{"compound": "CuS", "space_group": "P6_3mc", "system": "-2.4% biaxial strain parallel to (0001)", "method": "r2SCAN", "remark": "without LO-TO splitting", "highest-frequency Γ mode without LO–TO splitting [1/cm]": 334, "observed": "CuS (P63/mmc): highest zone-centre phonon = 475 cm⁻¹ (film, Raman spectroscopy)"}
{"compound": "SrAg2Sn3", "space_group": "P6/mmm", "method": "PBEsol", "remark": "without LO-TO splitting", "highest-frequency Γ mode without LO–TO splitting [1/cm]": 165}